Computed values

Crystal; Symmetry; Theory; Remark; Result; experiment
CuV3P4O16; Pm; r²SCAN+U; -; "bandgap pressure coefficient α_P -22.2 meV/GPa; theoretical volumetric deformation potential of the energy gap 1.27 eV; theoretical change in the smallest direct energy gap per unit volumetric strain 0.39 eV; logarithmic volume derivative of the magnetic moment 0.05; modulus of hydrostatic compression 57.2 GPa"; -
VGaO3; Pnma; r²SCAN+U; -; "bandgap pressure coefficient α_P -3.8 meV/GPa; theoretical volumetric deformation potential of the energy gap 0.74 eV; theoretical change in the smallest direct energy gap per unit volumetric strain 1.87 eV; logarithmic volume derivative of the magnetic moment 0.21; modulus of hydrostatic compression 195 GPa"; -
CdLuCsTe3; Cmcm; r²SCAN+rVV10; -; "bandgap pressure coefficient α_P -83.6 meV/GPa; theoretical volumetric deformation potential of the energy gap 1.80 eV; theoretical change in the smallest direct energy gap per unit volumetric strain 0.91 eV; modulus of hydrostatic compression 21.6 GPa"; -
NbAgF6; C2/m; r2SCAN; -; "bandgap pressure coefficient α_P 210 meV/GPa; theoretical volumetric deformation potential of the energy gap -0.64 eV; theoretical change in the smallest direct energy gap per unit volumetric strain -0.38 eV; modulus of hydrostatic compression 3.0 GPa"; -
Ca4SbPO; I4mm; r2SCAN; -; "bandgap pressure coefficient α_P -27.6 meV/GPa; theoretical volumetric deformation potential of the energy gap 1.53 eV; theoretical change in the smallest direct energy gap per unit volumetric strain 1.25 eV; modulus of hydrostatic compression 55.4 GPa"; -
NaInW2O8 (sodium indium tungstate); P2/c; r2SCAN; -; "bandgap pressure coefficient α_P 17.4 meV/GPa; theoretical volumetric deformation potential of the energy gap -1.60 eV; theoretical change in the smallest direct energy gap per unit volumetric strain -1.64 eV; modulus of hydrostatic compression 92.1 GPa"; -
BiLuO4; C2/c; r2SCAN; -; "bandgap pressure coefficient α_P 15.6 meV/GPa; theoretical volumetric deformation potential of the energy gap -2.28 eV; theoretical change in the smallest direct energy gap per unit volumetric strain -2.38 eV; modulus of hydrostatic compression 146 GPa"; -
RhYCa3O6; R-3c; r2SCAN; -; "bandgap pressure coefficient α_P 12.8 meV/GPa; theoretical volumetric deformation potential of the energy gap -1.59 eV; theoretical change in the smallest direct energy gap per unit volumetric strain -1.79 eV; modulus of hydrostatic compression 125 GPa"; -
TiTeSe4; Imma; r²SCAN+rVV10; -; "bandgap pressure coefficient α_P -80.3 meV/GPa; theoretical volumetric deformation potential of the energy gap 3.00 eV; theoretical change in the smallest direct energy gap per unit volumetric strain 2.82 eV; modulus of hydrostatic compression 37.4 GPa"; -
Ba2SrAl2As4; C2/m; r²SCAN+rVV10; -; "bandgap pressure coefficient α_P -48.9 meV/GPa; theoretical volumetric deformation potential of the energy gap 2.09 eV; theoretical change in the smallest direct energy gap per unit volumetric strain 1.96 eV; modulus of hydrostatic compression 42.7 GPa"; -
GaCsS2-mC16; -; r²SCAN+rVV10; -; "bandgap pressure coefficient α_P 19.8 meV/GPa; theoretical volumetric deformation potential of the energy gap -0.34 eV; theoretical change in the smallest direct energy gap per unit volumetric strain -2.80 eV; modulus of hydrostatic compression 17.2 GPa"; -
MnK2P2S6; P21/c; r²SCAN+rVV10; -; "bandgap pressure coefficient α_P -122 meV/GPa; theoretical volumetric deformation potential of the energy gap 2.44 eV; theoretical change in the smallest direct energy gap per unit volumetric strain 2.20 eV; logarithmic volume derivative of the magnetic moment 0.02; modulus of hydrostatic compression 19.9 GPa"; -
V2O3; Iba2; r²SCAN+U; -; "bandgap pressure coefficient α_P -10.8 meV/GPa; theoretical volumetric deformation potential of the energy gap 2.30 eV; theoretical change in the smallest direct energy gap per unit volumetric strain 2.25 eV; logarithmic volume derivative of the magnetic moment 0.24; modulus of hydrostatic compression 213 GPa"; V2O3 (α-Al2O3 type (trigonal), R-3c): bulk modulus = 170.4 GPa (single crystal, 298 K, adiabatic, Hill average, ultrasonic pulse)
Sr2P6O17; P21; r2SCAN; -; "bandgap pressure coefficient α_P 58.1 meV/GPa; theoretical volumetric deformation potential of the energy gap -1.79 eV; theoretical change in the smallest direct energy gap per unit volumetric strain -1.68 eV; modulus of hydrostatic compression 30.7 GPa"; -
CaGeB2O6; R-3; r2SCAN; -; "bandgap pressure coefficient α_P 37.7 meV/GPa; theoretical volumetric deformation potential of the energy gap -5.04 eV; theoretical change in the smallest direct energy gap per unit volumetric strain -8.35 eV; modulus of hydrostatic compression 134 GPa"; -
Sr3Sc2MoO9; C2/m; r2SCAN; -; "bandgap pressure coefficient α_P -1.0 meV/GPa; theoretical volumetric deformation potential of the energy gap 0.15 eV; theoretical change in the smallest direct energy gap per unit volumetric strain -0.04 eV; modulus of hydrostatic compression 148 GPa"; -
WLa2SrO7; P21/c; r2SCAN; -; "bandgap pressure coefficient α_P -18.6 meV/GPa; theoretical volumetric deformation potential of the energy gap 1.95 eV; theoretical change in the smallest direct energy gap per unit volumetric strain 1.63 eV; modulus of hydrostatic compression 105 GPa"; -
Co4Ag3YO12; Im-3; r²SCAN+U; -; "bandgap pressure coefficient α_P 5.7 meV/GPa; theoretical volumetric deformation potential of the energy gap -1.32 eV; theoretical change in the smallest direct energy gap per unit volumetric strain -1.15 eV; modulus of hydrostatic compression 232 GPa"; -
V3GaCoSe8; R3m; r2SCAN; -; "bandgap pressure coefficient α_P 2.6 meV/GPa; theoretical volumetric deformation potential of the energy gap -0.16 eV; theoretical change in the smallest direct energy gap per unit volumetric strain -0.12 eV; logarithmic volume derivative of the magnetic moment 0.83; modulus of hydrostatic compression 60.6 GPa"; -
BeHgTe2; Pna21; r²SCAN+rVV10; -; "bandgap pressure coefficient α_P 26.8 meV/GPa; theoretical volumetric deformation potential of the energy gap -1.38 eV; theoretical change in the smallest direct energy gap per unit volumetric strain -1.38 eV; modulus of hydrostatic compression 51.3 GPa"; -
SiSe2 (silicon diselenide); P21/c; r²SCAN+rVV10; -; "bandgap pressure coefficient α_P -92.9 meV/GPa; theoretical volumetric deformation potential of the energy gap 1.36 eV; theoretical change in the smallest direct energy gap per unit volumetric strain 1.42 eV; modulus of hydrostatic compression 14.6 GPa"; -
SnPtS; Pca21; r2SCAN; -; "bandgap pressure coefficient α_P 22.1 meV/GPa; theoretical volumetric deformation potential of the energy gap -2.79 eV; theoretical change in the smallest direct energy gap per unit volumetric strain -0.49 eV; modulus of hydrostatic compression 126 GPa"; -
MoLaSr2O6; C2/m; r²SCAN+U; -; "bandgap pressure coefficient α_P -9.8 meV/GPa; theoretical volumetric deformation potential of the energy gap 1.26 eV; theoretical change in the smallest direct energy gap per unit volumetric strain 1.10 eV; logarithmic volume derivative of the magnetic moment 0.35; modulus of hydrostatic compression 128 GPa"; -
C13H15O4P; P21; r²SCAN+rVV10; -; "bandgap pressure coefficient α_P -84.0 meV/GPa; theoretical volumetric deformation potential of the energy gap 1.13 eV; theoretical change in the smallest direct energy gap per unit volumetric strain 0.93 eV; modulus of hydrostatic compression 13.5 GPa"; -
SrBaGeO4; P21/m; r2SCAN; -; "bandgap pressure coefficient α_P 98.3 meV/GPa; theoretical volumetric deformation potential of the energy gap -5.26 eV; theoretical change in the smallest direct energy gap per unit volumetric strain -5.26 eV; modulus of hydrostatic compression 53.5 GPa"; -
1T-titanium disulfide; -; r²SCAN+rVV10; -; "bandgap pressure coefficient α_P -56.5 meV/GPa; theoretical volumetric deformation potential of the energy gap 1.84 eV; theoretical change in the smallest direct energy gap per unit volumetric strain 0.46 eV; modulus of hydrostatic compression 32.5 GPa"; bulk modulus = 45.9 GPa (by x-ray diffraction under pressure)
Zn3LaAs3; P63/mmc; r2SCAN; -; "bandgap pressure coefficient α_P -32.4 meV/GPa; theoretical volumetric deformation potential of the energy gap 2.22 eV; theoretical change in the smallest direct energy gap per unit volumetric strain -2.01 eV; modulus of hydrostatic compression 68.5 GPa"; -
NiB2O4; C2/c; r²SCAN+U; -; "bandgap pressure coefficient α_P 21.4 meV/GPa; theoretical volumetric deformation potential of the energy gap -4.44 eV; theoretical change in the smallest direct energy gap per unit volumetric strain -4.53 eV; logarithmic volume derivative of the magnetic moment -0.02; modulus of hydrostatic compression 207 GPa"; -
ErKP2S7; P21/c; r2SCAN; 4f levels left out; "bandgap pressure coefficient α_P -16.9 meV/GPa; theoretical volumetric deformation potential of the energy gap 0.39 eV; theoretical change in the smallest direct energy gap per unit volumetric strain 0.45 eV; modulus of hydrostatic compression 23.0 GPa"; -
AlF3; Im-3; r2SCAN; -; "bandgap pressure coefficient α_P 121 meV/GPa; theoretical volumetric deformation potential of the energy gap -6.57 eV; theoretical change in the smallest direct energy gap per unit volumetric strain -6.57 eV; modulus of hydrostatic compression 54.4 GPa"; AlF3 (R-3c): bulk modulus = 53.06 GPa (powder, 295 K, diamond-anvil X-ray diffraction)
Ca2Al2SiO7; P-421m; r2SCAN; -; "bandgap pressure coefficient α_P 36.6 meV/GPa; theoretical volumetric deformation potential of the energy gap -4.08 eV; theoretical change in the smallest direct energy gap per unit volumetric strain -4.11 eV; modulus of hydrostatic compression 111 GPa"; Ca2Al2SiO7 (alloy, P-421m): bulk modulus = 106.1 GPa (synchrotron X-ray diffraction)
AgFeF4; Cmcm; r²SCAN+U; -; "bandgap pressure coefficient α_P -75.9 meV/GPa; theoretical volumetric deformation potential of the energy gap 4.45 eV; theoretical change in the smallest direct energy gap per unit volumetric strain 4.44 eV; logarithmic volume derivative of the magnetic moment 0.02; modulus of hydrostatic compression 58.6 GPa"; -